DFT results

1. Sc2Pd3Ga (P-3m1): r2SCAN, from the Fermi surface mean plasma frequency 4.75 eV
2. YPtSb (yttrium platinum antimonide) (F-43m, No. 216): r2SCANh calculated least direct gap 0.92 eV, density 9.50 g/cm³, energy above competing phases -198 meV/atom; vs measured: band gap = 0.16 eV (high-temperature resistivity)
3. Ag3Al(10-10) surface (P6_3/mmc, No. 194): r²SCAN surface energy 0.90 J/m²
4. YRhGe2 (Immm, No. 71): r²SCAN volume 18.8 Å³ per atom
5. LiAu3Sn4 (P63mc): r²SCAN shear modulus 23 GPa, Young's modulus 62 GPa
6. CdIn2S4 (cadmium indium sulfide) (P-3m1, No. 164): HSE06+D3 volume 23.7 Å³ per atom; vs measured: CdIn2S4 (Fd-3m): volume = 22.48 Å³/atom (diffraction)
7. AlTi2O5 (C2/m, No. 12): r²SCAN formation energy -3.25 eV per atom
8. Sr3Al3NbSi2O14(12-31) surface (P321, No. 150): r²SCAN surface energy 1.43 J/m²
9. Li5BiS4 (Immm, No. 71): r2SCAN's bands fitted to HSE06's (with spin-orbit coupling) band gap of the bands used, in HSE06 with spin-orbit coupling 1.87 eV
10. CaAgZn (C2/m): r²SCAN volume 21.8 Å³ per atom
11. CeNiGa (P-62m, No. 189): r²SCAN volume 17.9 Å³ per atom
12. Zr2Se(10-12) surface (P6_3/mmc, No. 194): r²SCAN surface energy 1.54 J/m²
13. GdPd2O4 (I41/a): r²SCAN density 8.53 g/cm³, energy above competing phases -20 meV/atom, cohesive energy 5.12 eV/atom, states at Fermi level 0.46 per eV per atom
14. natroxalate (sodium oxalate): HSE calculated least direct gap 5.18 eV
15. Y2Mo3Ge4(010) surface (Pnma, No. 62): r²SCAN work function 4.05 eV
16. Cu2MgSiO5 (C2/m, No. 12): r2SCAN+U magnetic moment 0.00 μB per atom